Calculated properties

an independent-particle absorption spectrum (r²SCAN+rVV10, shifted to HSE06's gap) predicts that chalcopyrite AgGaTe2 (gap: HSE06, wavelength: 589, thickness: 500) has a calculated optical absorption edge minus bandgap of 0.16 eV, a polarization anisotropy of the absorption onset of 0.17 eV, an abs. coeff. (589 nm) of 7.58 per μm, a photovoltaic efficiency limit for an absorber thickness of 500 nm of 29.1 %, a refractive index n (λ = 589 nm) of 3.72 and a birefringence at 589 nm of 0.004. In the lab, it shows a refractive index of 3 (infrared refractive index) and a size of the birefringence of 0.017 (at 15000 nm).